First-principles data

- tetragonal CuRu2Nb in P4/mmm, No. 123: HISS elastic-constant Debye temperature TD 446.9 K
- trigonal SnRbP in P3m1, No. 156: WC conduction-band effective mass 0.13 m_e
- rhombohedral Sn3ZrSe8 in R-3m, No. 166: LDA (remark: without LO-TO splitting) maximum zone-center phonon frequency (no LO-TO splitting) 244 cm⁻¹
- tetragonal InMg2NaSe4 in I-42m, No. 121: r2SCAN+D3(BJ) (remark: doubtful: it includes the strain energy of another functional's geometry) formation enthalpy -1.21 eV atom⁻¹
- cubic ordered Rb0.25Li1.75O in P-43m, No. 215: LDA (remark: doubtful: it includes the strain energy of another functional's geometry) Li2O–Rb2O mixing energy (Fm-3m endmembers as reference) 293.7 meV/atom
- tetragonal Al6CuCa in P4/mmm, No. 123: PBEsol (remark: without LO-TO splitting) maximum zone-center phonon frequency (no LO-TO splitting) 416 cm⁻¹
- ZnFeSb in P4/nmm, on the lattice of CuFeSb: r²SCAN net magnetization 0.93 μ_B/atom
- B2 MgAu in Pm-3m, No. 221, +1.5% (001) biaxial strain: MACE-MPA-0 (machine-learned potential) mean atomic volume 18.2 A^3/atom [experimental value: unstrained MgAu (Pm-3m): volume 17.48 Å³/atom (diffraction)]